First-principles data

[r2SCAN] KScSn2O6 in Amm2, at 10 GPa: mean electron mass = 0.28 m_e
[LAK] BiNbO₄ in P4̄m2: calculated band gap = 0.85 eV; vs observed: BiNbO4 (Pnna): band gap = 3.08 eV (powder, diffuse reflectance)
[RPBE] ordered Hf₀.₂₅Zr₀.₂₅Ti₀.₅IrSi in Pm, shear strain of +3% between the [100] and [010] directions: density of states within about 0.4 eV of the Fermi level = 0.602 states/eV per atom
[PBEsol] NbTi₃Si₄ in Pmmm, +1.2% biaxial strain parallel to (001): volume = 14.7 Å³/atom
[PBEsol] ilmenite (TiFeO₃), shear strain of +2.25% between the [11̄00] and [0001] directions: net moment = 0.80 μB/atom
[PBEsol] chalcopyrite CuGaSe₂ in I4̄2d: volume = 21.7 Å³/atom; vs observed: volume = 21.76 Å³/atom (293 K, diffraction)
[PBE] TbCoGe in Pnma: lattice constant a = 6.975 Å, lattice constant b = 4.271 Å, lattice constant c = 7.099 Å
[r2SCAN] In₂Ga₃AlP₆ in P3m1: volume = 22.1 Å³/atom
[PET-OMAD-S (machine-learned potential)] InGa₃Al₃As₇ in Cm (remark: without LO-TO splitting): top optical phonon = 358 cm-1
[LDA] CuPt-ordered InAs₀.₅Sb₀.₅, shear strain of +1.2% between the [11̄00] and [112̄0] directions: energy relative to the unstrained cell = 0.332 meV/atom, shear stress = 0.271 GPa
[PBE+U] ordered SnZr₀.₅Ti₀.₅O₃ in P4mm: mean electron mass = 0.33 m_e
[GW (G0W0@PBE)] B4 ZnO: calculated band gap = 1.69 eV; vs observed: band gap = 3.37 eV (300 K)